Computed values

1. Pb$_{2}$OFCl (space group Cmme, orthorhombic), ε$_{biax}$ = +2.4% in the (001) plane: DFT (PBE) lattice constant a 5.975 Å, lattice constant b 13.15 Å, lattice constant c 5.820 Å, density 7.043 g/cm³, mean distance to the nearest neighbour 2.555 Å, shortest distance from O to its first shell of neighbours 2.352 Å; vs expt.: Pb2OFCl (Cmme): a = 5.727, b = 12.541, c = 5.752 Å (diffraction, on the paper's own axes)
2. AlB$_{3}$P$_{4}$ (space group Imm2, orthorhombic): PBE+D3(BJ) density 2.271 g/cm³, mean distance to the nearest neighbour 1.914 Å, lattice constant a 3.346 Å, lattice constant b 13.39 Å, lattice constant c 5.983 Å, mean distance from the P site to its first shell of neighbours 1.916 Å
3. Al$_{8}$Se$_{5}$S$_{3}$ (space group P3m1, trigonal): PBE+D3(BJ) hole mass (harmonic mean over directions) 0.499 m_e
4. Re$_{3}$N$_{2}$S$_{3}$ (space group P-62m, hexagonal): DFT (PBEsol) volume 12.5 Å³/atom
5. TiCuNiAl (space group P4mm, tetragonal): PET-OMat-S (machine-learned potential) (remark: without LO-TO splitting) top optical phonon 292 cm-1
6. In$_{2}$Te$_{3}$, sheet: WC density of states within about 0.2 eV of the Fermi level 0.392 states/eV per atom
7. TiOCl, sheet: BLYP work function 4.85 eV
8. Mo4SSe4Te3 (space group P3m1), +2% biaxial strain in the (0001) plane: PBE+D3(BJ) lowest optical phonon at the zone centre (negative if imaginary) 18.75 cm⁻¹